Simulation summary

Ti₃VC₂Sb₂ (P3m1, No. 156), (11-20) surface plane, d_slab = 4.8 Å by PBEsol -> specific surface energy 2.01 J m-2
CaScCu2Ga2 (P-3m1), neutral Cu vacancy, 36-atom cell by PBEsol -> DOS within ~0.4 eV of EF 0.532 states/eV per atom
Ca₃HfZr₂N₆ (calcium hafnium zirconium nitride) (C2/m, No. 12), point defect S_N (next to 3 Ca, 2 Hf and 1 Zr), 1/18 substitution by r2SCAN -> computed largest energy gap near the Fermi level 0.944 eV, computed highest occupied to lowest unoccupied eigenvalue gap 0.000 eV
Mg2Rh (I4/mmm), (110) surface, 4.5 Å film by r2SCAN -> mean distance to the closest neighbouring atom 2.598 angstrom, height difference between the highest and lowest nuclei in the film 2.441 angstrom, shortest interatomic distance 2.598 angstrom
VNICl₃ (P-1, No. 2), isolated sheet, 2 monolayers by rVV10 -> cleaving energy 0.26 J m-2
Ta₂NbP (tantalum niobium phosphide), thin (010)-oriented layer, around 14 Å in thickness, indices relative to the ordered structure's axes, outermost Nb exchanged for Mo by LDA -> workfunction 4.39 eV
AuBiOS (Cmme, No. 67) by OFR2 -> DOS within ~0.4 eV of EF 0.046 states/eV per atom
LaTaGe (lanthanum tantalum germanide) (P4/nmm, No. 129), (100) surface plane, d_slab = 8.1 Å by optB88-vdW -> workfunction 2.89 eV
Pd₃Sb₂ (palladium antimonide) (Ibam, No. 72), (010) surface plane, d_slab = 5.4 Å by LDA -> computed bandgap energy 0.00 eV
CaZnGe (calcium zinc germanide) (P6₃/mmc, No. 194), (11-20) surface plane, d_slab = 6.4 Å by PBEsol -> DOS within ~0.2 eV of EF 0.627 states/eV per atom
imiterite (Ag₂HgS₂), (010) surface plane, d_slab = 15.7 Å by mTASK -> valence band maximum below the vacuum level 5.31 eV
Ag₂CoSn₃Se₈ (silver cobalt tin selenide) (R-3m, No. 166), neutral point defect Se_Ag, pure-element reservoirs, 28-atom supercell by r2SCAN (remark: doubtful: it includes the strain energy of another functional's geometry) -> formation energy E_f 1.19 eV
CoAuCu4Sn6 (C2/m), (100) surface, 6.2 Å film by r2SCAN -> workfunction 4.44 eV
ordered Mg₀.₅Zn₀.₅O (P4/nmm, No. 129) by PBEsol+U -> computed Eg (direct) 3.136 eV; vs experiment: Mg0.5Zn0.5O (alloy, P63mc): band gap 4.5 eV (film)
SrMg₂PtGe (strontium magnesium platinum germanide) (I4mm, No. 107) by rVV10 -> DOS within ~0.4 eV of EF 0.459 states/eV per atom
2H-NbS₂, point defect P_S, x_P = 6.25% by r2SCAN+D3(BJ) -> a 3.379 angstrom, cell length c 11.76 angstrom, mean dopant–neighbour distance over the 3 closest atoms 2.407 angstrom, change in cell volume per atom 1.144 %
AuGeTe₄, thin (100)-oriented layer, thickness t ≈ 10 Å (ordered-cell indices) by HSE06 -> DOS within ~0.2 eV of EF 0.542 states/eV per atom
Cs₂CaCd₂O₄ (cesium calcium cadmium oxide) (C2/m, No. 12) by r2SCAN -> a 13.70 angstrom, lattice constant b 3.761 angstrom, cell length c 9.518 angstrom
intermetallic Ba₅Sr₂Ca₅ (C2/m, No. 12), neutral point defect V_Ca (site 3 of 3), pure-element reservoirs, 36-atom supercell by r2SCAN -> formation energy E_f 0.87 eV
Al₄N₃P (P3m1, No. 156) by PBEsol -> ΘD (elastic) 701.5 K
HfMoSn₂Se₈ (hafnium molybdenum tin selenide), point defect Bi_Sn in a sheet, 1/6 substitution by PBEsol (remark: doubtful: a reported test of magnetic order or of stability may not show what is said of it) -> workfunction 5.27 eV
FrMnF₃ (francium manganese fluoride) (Pm-3m, No. 221) by TASK -> maximum spin magnetic moment on a single atom 4.690 μB
In5GaP2Sb4 (Cm), neutral In vacancy (site 3 of 5), 24-atom cell, from the pure elements by r2SCAN -> formation energy E_f 2.88 eV
NiB (Cmcm) by r2SCAN -> DOS within ~0.2 eV of EF 0.269 states/eV per atom, Fermi velocity averaged over the Fermi surface 5.086 10⁵ m/s
V₂WSi₃Ge₃ (C2, No. 5) by MACE-MPA-0 (machine-learned potential) -> formation enthalpy -0.24 eV per atom
cubic Zr₂C, (001) surface plane, d_slab = 4.7 Å by r2SCAN -> valence band maximum below the vacuum level 3.52 eV
intermetallic YGa₃Al₂ (P-3m1, No. 164), (11-20) surface plane, d_slab = 9.0 Å by vdW-DF-C09 (remark: doubtful: it includes the strain energy of another functional's geometry) -> specific surface energy 1.24 J m-2
YGe₂NbO₆ (Amm2, No. 38), (010) surface plane, d_slab = 9.3 Å by HSE06 -> computed bandgap energy 3.81 eV
NaTlCdTe₂ (sodium thallium cadmium telluride) (C2/m, No. 12), neutral point defect Liᵢ, pure-element reservoirs, 30-atom supercell by WC (remark: doubtful: it includes the strain energy of another functional's geometry) -> formation energy E_f -0.47 eV
wolframite-type ScTaO4 (P2/c), Ni substituting for Ta, 1 in 4 by HSE06 (remark: doubtful: the cell isn't fully relaxed) -> energy of substitution 11.31 eV
VCoPtPd (I-4m2), Ir substituting for Co, 1 in 8 by PBEsol (remark: doubtful) -> DOS within ~0.4 eV of EF 1.035 states/eV per atom, spin polarization near the Fermi level -33.33 %, total magnetic moment per cell 4.1 μB, maximum spin magnetic moment on a single atom 1.123 μB
SrMnF₅ (strontium manganese fluoride) (C2/c, No. 15), point defect O_F (site 1 of 3), 1/20 substitution by HSE06 (remark: not the ground state) -> total magnetic moment per cell 15 μB, maximum spin magnetic moment on a single atom 3.444 μB